Computed values

* tetragonal CdHg₄SSe₄ in I-4m2, (100)-oriented surface, 8.6 Å film: HSE06 calculated band gap 1.46 eV
* orthorhombic BaY₂NiO₅ in Immm: HISS (remark: not the ground state) calculated band gap 3.66 eV; vs experiment: band gap 2.3 eV (photoemission and inverse photoemission)
* trigonal Ta₁₀Ge₇ in P-31m, (10-11)-oriented surface, 8.4 Å film: r2SCAN calculated band gap 0.00 eV
* monoclinic Ni₇In₃ in C2/m: BLYP calculated band gap 0.00 eV